Q: What does PET-OMat-S (machine-learned potential) give for Cd3Al2P4 (C2/c)?
A: The cell volume per atom is 22.6 Å3/atom.

Task: estimate the PET-OMAD-S (machine-learned potential) result for Cu2C3S3 (P-1).
Answer: cell volume per atom 14.2 Å3/atom

Task: estimate the r2SCAN+D3(BJ) result for C6H8B2O4 (P-1) (-1.2% biaxial strain in the (010) plane).
Answer: cell volume per atom 8.6 Å3/atom
When unstrained C6H8B2O4 (P-1) is measured, the volume is 9.30 Å³/atom (293 K, diffraction).

Q: What does PET-MAD-S 1.6+D3(BJ) (machine-learned potential) give for C10H18Br2N4S2Sn (P-1) (+2.4% uniaxial strain along [010]) (remark: doubtful: the cells may differ in a second way, such as a distortion that only some of them made, so their differences needn't come from the stated change)?
A: The cell volume per atom is 11.4 Å3/atom.
In experiments on unstrained C10H18Br2N4S2Sn (P-1), the volume is 11.75 Å³/atom (293 K, diffraction).

Q: What does HSEsol give for Ge2MoTi2 (P4/mbm)?
A: The cell volume per atom is 15.0 Å3/atom.

Task: estimate the r2SCAN result for Nb3Ni8Ta (P3m1) (biaxial ε_∥ = +0.5%, (10-10) plane).
Answer: cell volume per atom 12.7 Å3/atom

Task: estimate the HSE06 result for BiFeO6SrZr (R3) (remark: not the ground state).
Answer: cell volume per atom 13.3 Å3/atom

Q: What does r2SCAN give for RbSe2Ti (C2/c)?
A: The cell volume per atom is 33.0 Å3/atom.

Q: What does SCAN+rVV10 give for CdH6Pb2 (I4/mmm)?
A: The cell volume per atom is 12.5 Å3/atom.

Task: estimate the vdW-DF-C09 result for La2GeBr2 (P-3m1).
Answer: cell volume per atom 31.8 Å3/atom

Q: What does LDA give for Cs2SCl4Br2 (I4/mmm)?
A: The cell volume per atom is 27.5 Å3/atom.

Task: estimate the PET-OMat-S (machine-learned potential) result for Fe2Se2Tl (I4/mmm).
Answer: cell volume per atom 20.9 Å3/atom

Task: estimate the EAM (force field) result for Ag.
Answer: cell volume per atom 17.1 Å3/atom
In the lab, it shows a volume of 16.87 Å³/atom (diffraction).

Task: estimate the PET-OMAD-S+D3(BJ) (machine-learned potential) result for C32H30O8S2 (P-1) (under 1.5 GPa pressure).
Answer: cell volume per atom 8.4 Å3/atom
Measurements on C32H30O8S2 (P-1) at ambient pressure find a volume of 9.78 Å³/atom (100 K, diffraction).

Q: What does r2SCAN+rVV10 give for MoNbS8Ti2 (Pmm2) (uniaxially strained by +2% along [100])?
A: The cell volume per atom is 19.3 Å3/atom.

Task: estimate the PBEsol result for Ag6SnSO8 (I41/amd).
Answer: cell volume per atom 14.1 Å3/atom